Al3Ga2Mg (C2/m) by DFT (r2SCAN) → ΔE_f 0.0 eV per atom
Zn6Au2La (P4/mmm) by DFT (r2SCAN) → mean atomic volume 18 A^3/atom
C14H26Mo2N3NaO17 (P1) by r²SCAN+U+rVV10 → mean atomic volume 9 A^3/atom
Zn3Ir2Mg2 (C2/m) by DFT (r2SCAN) → interband imaginary permittivity ε″ at 0.5 eV 51, interband imaginary permittivity ε″ at 0.75 eV 47, interband imaginary permittivity ε″ at 1 eV 38, interband imaginary permittivity ε″ at 1.25 eV 33, interband imaginary permittivity ε″ at 1.5 eV 26, interband imaginary permittivity ε″ at 2 eV 17
YFe4Ge6 (I-42m) by DFT (r2SCAN) → largest sphere-integrated spin magnetic moment 1.32 Bohr magnetons, energy of the most stable non-altermagnetic spin configuration with respect to the most stable altermagnetic one -6.5 meV per magnetic atom
AuY3Se2 (Immm) by r²SCAN+rVV10 → incompressibility 77 GPa
L12 HgTi3 by DFT (r2SCAN) → average Bader volume per Ti atom 14.3 Å³, average Bader volume per Hg atom 29.0 Å³
Ru4Nb3Ti (P4/mmm) by DFT (r2SCAN) → Ti 3d orbital occupancy per atom 2.7, Ti 3d-band center vs. E_F (occupied states) -3.04 eV, Nb 4d orbital occupancy per atom 4.0, Nb 4d-band center vs. E_F (occupied states) -3.21 eV, Ru 4d orbital occupancy per atom 7.3, Ru 4d-band center vs. E_F (occupied states) -3.29 eV
Sr2Ti6O11N2 (Cm) by DFT (r2SCAN) → Ti 3d orbital occupancy per atom 2.0, normalized first moment of the occupied Ti 3d projected density of states about the VBM -3.45 eV, O 2p orbital occupancy per atom 5.0, normalized first moment of the occupied O 2p projected density of states about the VBM -3.08 eV, N 2p orbital occupancy per atom 4.2, normalized first moment of the occupied N 2p projected density of states about the VBM -1.44 eV
AgCrP2S6 (P2/c) by r²SCAN+rVV10 → average Bader volume per Ag atom 18.2 Å³, average Bader volume per Cr atom 9.8 Å³, average Bader volume per P atom 10.6 Å³, average Bader volume per S atom 25.6 Å³
cubic LaOF (F-43m) by DFT (r2SCAN) → ⟨q_Bader⟩(La) 2.22 e, ⟨q_Bader⟩(O) -1.39 e, ⟨q_Bader⟩(F) -0.83 e
PbCs2Br2F2 (I4/mmm) by r²SCAN+rVV10 → mean atomic volume 30 A^3/atom
BiRh4Mg5 (P4/mmm) by DFT (r2SCAN) → ρλ figure of merit along the worst transport axis 19.6 ×10⁻¹⁶ Ω m²
Pb3RaSe4 (Cmmm) by hybrid DFT (HSE06) → calculated direct band gap 1.30 eV, calculated band gap with SOC 0.55 eV, calculated direct band gap with SOC 0.55 eV
C4H4N2S2 (P21/c) by r²SCAN+rVV10 → mean atomic volume 12 A^3/atom; vs measured: volume 12.24 Å³/atom (100 K, diffraction)
Ga3Ta2 (C2/m) by DFT (r2SCAN) → Ta-5d N(E_F) per eV per Ta atom 0.60, Ga-4s N(E_F) per eV per Ga atom 0.034, Ga-4p N(E_F) per eV per Ga atom 0.18
PuPbNa2Se4 (P2/m) by r²SCAN+rVV10 → E(VB) − E(VB−1) in the spin channel of the valence-band maximum 0.02 eV
C6H10N4O4 (P-1) by hybrid DFT (HSE06) → calculated direct band gap 3.10 eV, calculated band gap with SOC 3.07 eV
SnMgBa2Se5 (Cmc21) by r²SCAN+rVV10 → ΔE_f -1.5 eV per atom
Cs2PdN2O4Cl2 (P-1) by r²SCAN + spin-orbit coupling → r2SCAN-calculated gap including spin-orbit effects 2.69 eV
CuTl2CsCl5 (I4/mcm) by r²SCAN+rVV10 → net magnetic moment μ 0.0 μB per atom
Al9IrSr (P63/mmc) by DFT (r2SCAN) → incompressibility 81 GPa
Al3Ni12V (P4/mmm) by DFT (r2SCAN) → mean atomic volume 11 A^3/atom
ScCu6In6 (Immm) by DFT (r2SCAN) → Re(ε) at 633 nm 1.4, imaginary part of the dielectric function at 633 nm 27